1. NaLiSc2S4 [P3m1], at 4 GPa: HSE06 unit-cell edge length a 3.643 Å, cell length c 25.18 Å, calculated density 2.846 g/cm³, average distance from each atom to its closest neighbor 2.586 Å, distance from scandium to the closest atom in its first coordination shell 2.548 Å, largest Sc–ligand distance in the first coordination shell 2.561 Å
2. MnFe [Cmmm]: GGA-PBEsol (remark: doubtful) unit-cell edge length a 3.468 Å, lattice parameter b 10.38 Å, cell length c 3.473 Å, calculated density 8.827 g/cm³, average distance from each atom to its closest neighbor 2.435 Å, distance from manganese to the closest atom in its first coordination shell 2.437 Å
3. Ta<sub>9</sub>Ir [C2/m, no. 12], uniaxially strained by -2% along [010]: r²SCAN unit-cell edge length a 13.97 Å, lattice parameter b 4.557 Å, cell length c 5.709 Å, calculated density 17.30 g/cm³, average distance from each atom to its closest neighbor 2.797 Å, distance from tantalum to the closest atom in its first coordination shell 2.796 Å
4. monoclinic Rb4TeSSe4 [Cm, #8], +2.4% biaxial strain parallel to (100): HSE06 unit-cell edge length a 10.94 Å, lattice parameter b 8.122 Å, cell length c 8.324 Å, calculated density 3.672 g/cm³, average distance from each atom to its closest neighbor 2.811 Å, distance from tellurium to the closest atom in its first coordination shell 2.540 Å
5. RhCu<sub>3</sub> [I4/mmm, no. 139]: r²SCAN unit-cell edge length a 3.689 Å, cell length c 7.166 Å, calculated density 9.995 g/cm³, average distance from each atom to its closest neighbor 2.571 Å, distance from copper to the closest atom in its first coordination shell 2.571 Å, largest Cu–ligand distance in the first coordination shell 2.609 Å
6. Hf<sub>2</sub>ZrTiO<sub>8</sub> [Pmm2, no. 25]: GGA-PBEsol unit-cell edge length a 3.936 Å, lattice parameter b 6.329 Å, cell length c 9.433 Å, calculated density 4.410 g/cm³, average distance from each atom to its closest neighbor 1.931 Å
7. Zr<sub>5</sub>PtFe<sub>4</sub> [P4/mmm, no. 123], FM spin arrangement: GGA-PBEsol unit-cell edge length a 3.154 Å, cell length c 16.01 Å, calculated density 9.118 g/cm³, average distance from each atom to its closest neighbor 2.727 Å
8. Ga<sub>4</sub>NPAs<sub>2</sub> [P3m1, no. 156]: r²SCAN unit-cell edge length a 3.778 Å, cell length c 12.41 Å, calculated density 5.125 g/cm³, average distance from each atom to its closest neighbor 2.241 Å
9. CsSnSb [P6<sub>3</sub>mc, no. 186]: r²SCAN unit-cell edge length a 4.507 Å, cell length c 14.30 Å, calculated density 4.928 g/cm³, average distance from each atom to its closest neighbor 3.236 Å
10. Re<sub>2</sub>GaC [P6<sub>3</sub>/mmc, no. 194], at 10 GPa: r²SCAN unit-cell edge length a 2.830 Å, cell length c 13.92 Å, calculated density 15.62 g/cm³, average distance from each atom to its closest neighbor 2.266 Å, distance from gallium to the closest atom in its first coordination shell 2.670 Å, largest Ga–ligand distance in the first coordination shell 2.830 Å
11. NbSnS<sub>2</sub>Se<sub>2</sub> [P-3m1, no. 164]: r2SCAN+D3(BJ) unit-cell edge length a 3.582 Å, cell length c 12.08 Å, calculated density 5.364 g/cm³, average distance from each atom to its closest neighbor 2.582 Å, distance from selenium to the closest atom in its first coordination shell 2.615 Å, largest Se–ligand distance in the first coordination shell 2.615 Å
12. Ti<sub>2</sub>Ag [I4/mmm, no. 139], uniaxially strained by -2.25% along [001]: r²SCAN unit-cell edge length a 2.970 Å, cell length c 11.58 Å, calculated density 6.620 g/cm³, average distance from each atom to its closest neighbor 2.819 Å, distance from titanium to the closest atom in its first coordination shell 2.786 Å, largest Ti–ligand distance in the first coordination shell 2.970 Å [experiment: unstrained Ti2Ag (MoSi2 type (C11b), I4/mmm): a = 2.96, c = 11.85 Å (converted to the accepted unit cell)]
13. Zr<sub>9</sub>Pd<sub>11</sub> [I4/m, no. 87], at 8 GPa: r²SCAN unit-cell edge length a 10.22 Å, cell length c 6.720 Å, calculated density 9.427 g/cm³, average distance from each atom to its closest neighbor 2.735 Å, distance from palladium to the closest atom in its first coordination shell 2.702 Å, largest Pd–ligand distance in the first coordination shell 3.360 Å [experiment: Zr9Pd11 (I4/m) at ambient pressure: a = 10.31, c = 6.94 Å]
14. gamma-MnS, FM configuration: GGA-PBEsol unit-cell edge length a 3.936 Å, cell length c 6.337 Å, calculated density 3.398 g/cm³, average distance from each atom to its closest neighbor 2.397 Å [experiment: MnS (P63mc): a = 3.979, c = 6.447 Å (powder X-ray diffraction); MnS (wurtzite, P63mc): density 3.248 g/cm³]
15. Cu<sub>4</sub>ZnHgGe<sub>2</sub>S<sub>2</sub>Se<sub>6</sub> [Cm, no. 8], under biaxial strain of +1.5% in the (001) plane: r²SCAN unit-cell edge length a 11.18 Å, lattice parameter b 8.063 Å, cell length c 7.820 Å, calculated density 5.670 g/cm³, average distance from each atom to its closest neighbor 2.357 Å, distance from zinc to the closest atom in its first coordination shell 2.401 Å
16. Sn<sub>2</sub>SSe, sheet: GGA-PBEsol unit-cell edge length a 4.138 Å, lattice parameter b 4.224 Å, average distance from each atom to its closest neighbor 2.626 Å, thickness between the outermost atoms 2.758 Å, distance from sulfur to the closest atom in its first coordination shell 2.564 Å, largest S–ligand distance in the first coordination shell 2.767 Å
17. TaCr<sub>2</sub> [Fd-3m, no. 227]: r²SCAN unit-cell edge length a 6.894 Å, calculated density 11.55 g/cm³, average distance from each atom to its closest neighbor 2.577 Å [experiment: a = 6.961 Å (MgCu2 type (C15), low-temperature form, X-ray diffraction); TaCr2 (C14, P63/mmc): density 11.2 g/cm³]
18. Ge<sub>6</sub>SnSe<sub>8</sub> [R-3, no. 148]: r2SCAN+rVV10 unit-cell edge length a 9.191 Å, cell length c 15.91 Å, calculated density 5.076 g/cm³, average distance from each atom to its closest neighbor 2.538 Å
19. Ga<sub>2</sub>BN<sub>3</sub> [Imm2, no. 44], at 10 GPa: r²SCAN unit-cell edge length a 2.911 Å, lattice parameter b 8.786 Å, cell length c 4.226 Å, calculated density 5.907 g/cm³, average distance from each atom to its closest neighbor 1.686 Å, distance from nitrogen to the closest atom in its first coordination shell 1.538 Å
20. Mg<sub>4</sub>CeNdSi<sub>4</sub> [I4/mmm, no. 139]: GGA-PBEsol unit-cell edge length a 5.920 Å, cell length c 11.57 Å, calculated density 4.047 g/cm³, average distance from each atom to its closest neighbor 2.637 Å, distance from silicon to the closest atom in its first coordination shell 2.277 Å, largest Si–ligand distance in the first coordination shell 2.277 Å
21. Fe<sub>2</sub>Co<sub>3</sub> [P3m1, no. 156], uniaxially strained by -1% along [0001]: GGA-PBEsol unit-cell edge length a 2.468 Å, cell length c 20.27 Å, calculated density 8.964 g/cm³, average distance from each atom to its closest neighbor 2.444 Å, distance from iron to the closest atom in its first coordination shell 2.468 Å, largest Fe–ligand distance in the first coordination shell 2.559 Å
22. Ba3NiRu2Ir3As6 [F222], -1.2% biaxial strain in the (100) plane: r²SCAN unit-cell edge length a 5.870 Å, lattice parameter b 12.61 Å, cell length c 17.05 Å, calculated density 8.947 g/cm³, average distance from each atom to its closest neighbor 2.605 Å, distance from iridium to the closest atom in its first coordination shell 2.410 Å
23. Sn<sub>4</sub>Ta<sub>4</sub>TeSe<sub>3</sub> [I4mm, no. 107], under biaxial strain of +2% in the (001) plane: r2SCAN+D3(BJ) unit-cell edge length a 5.452 Å, cell length c 19.20 Å, calculated density 9.094 g/cm³, average distance from each atom to its closest neighbor 2.760 Å, distance from tantalum to the closest atom in its first coordination shell 2.661 Å, largest Ta–ligand distance in the first coordination shell 3.271 Å
24. Sn2Ge3Se5 [Immm]: r²SCAN unit-cell edge length a 4.072 Å, lattice parameter b 5.797 Å, cell length c 20.52 Å, calculated density 5.830 g/cm³, average distance from each atom to its closest neighbor 2.840 Å, distance from germanium to the closest atom in its first coordination shell 2.815 Å